Formula	Symmetry	Theory	Valence state of the f-block ion (Hubbard-I limit)	Energy cost of promoting an electron from the occupied bands into the f states within Hubbard-I [eV]
erbium oxyselenide (Er2O2Se)	No. 164	the Hubbard-I limit (on PBEsol, with multiplets scaled to measurement)	3	5.5